Computed values

Formula  Space group  observed  Theory  Remark  Highest zone-center phonon [cm-1]
Ta5Rh4Co  P4/mmm  -  PET-OMat-S (machine-learned potential)  without LO-TO splitting  182
CoAg$_2$Cu  P4/mmm, No. 123  -  EAM (force field)  without LO-TO splitting  225
Zr$_6$B$_3$N$_2$  C2/m, No. 12  -  MACE-MPA-0 (machine-learned potential)  without LO-TO splitting  507
KCaBi  P4/nmm, No. 129  -  r2SCAN  without LO-TO splitting  194
In3GaP2Sb2  Amm2  -  MACE-MPA-0 (machine-learned potential)  without LO-TO splitting  292
ScPt5P  P4/mmm  -  MACE-MPA-0 (machine-learned potential)  without LO-TO splitting  338
Fe$_7$Pt  Cmmm, No. 65  -  MACE-MPA-0 (machine-learned potential)  without LO-TO splitting  257
BaZn$_7$O$_8$  P3m1, No. 156  -  MACE-MPA-0 (machine-learned potential)  without LO-TO splitting  521
Hf$_2$FeSi  Cmcm, No. 63  -  MACE-MPA-0 (machine-learned potential)  without LO-TO splitting  257
Sn4PbSiN2  P2/m  -  HSE06  without LO-TO splitting  446
Na$_2$HgSnCl$_6$  R3, No. 146  -  PET-OMat-S (machine-learned potential)  without LO-TO splitting  218
SrMg$_5$Bi$_4$  P-3m1, No. 164  -  SevenNet-l3i5 (machine-learned potential)  without LO-TO splitting  186
cubic Mg$_2$Sn  -  highest zone-centre phonon 221 cm⁻¹ (antifluorite, ceramic, 300 K, Raman spectroscopy)  r2SCAN  without LO-TO splitting  224
Ba$_8$LaYSe$_{10}$  P4, No. 75  -  MACE-MPA-0 (machine-learned potential)  without LO-TO splitting  138
LiNbIrAl  F-43m  -  r2SCAN  without LO-TO splitting  458
HgZn4SeTe4  Cm  -  MACE-MPA-0 (machine-learned potential)  without LO-TO splitting  198
Ir$_2$Te  P6$_3$/mmc, No. 194  -  PBEsol  without LO-TO splitting  159
TiMoGe$_2$Si$_2$  F222, No. 22  -  HSE06  without LO-TO splitting  413
HgHfN2  P3m1  -  vdW-DF-C09  without LO-TO splitting  658
Ru$_4$Co$_5$  I4/mmm, No. 139  -  PBEsol  without LO-TO splitting  269
CaLaScCu6  P6/mmm  -  r2SCAN  without LO-TO splitting  248
Mg2ZrRh4Ge  P4/mmm  -  MACE-MPA-0 (machine-learned potential)  without LO-TO splitting  326
Nb3Al2Mo3  Immm  -  PBEsol  without LO-TO splitting  338
NbPd  P4/nmm, No. 129  -  PBEsol  without LO-TO splitting  234
BeZn$_2$SeTe$_2$  P3m1, No. 156  -  r2SCAN  without LO-TO splitting  509
Ir$_7$In  Fm-3m, No. 225  -  HSE06  without LO-TO splitting  237
Cd$_2$Ga$_3$AlIn$_2$  C2/m, No. 12  -  PBEsol  without LO-TO splitting  183
Rb$_2$TeCl$_4$I$_2$  I4/m, No. 87  -  PET-OMat-S (machine-learned potential)  without LO-TO splitting  250
YAgO$_2$  R-3m, No. 166  -  LDA  without LO-TO splitting  628
L12 YPt3  Pm-3m  -  PBEsol  without LO-TO splitting  204
PbCrF$_6$  R-3m, No. 166  -  MACE-MPA-0 (machine-learned potential)  without LO-TO splitting  556
Ag$_2$SnSSe$_2$  Cmc2$_1$, No. 36  -  PET-MAD-S 1.6 (machine-learned potential)  without LO-TO splitting  286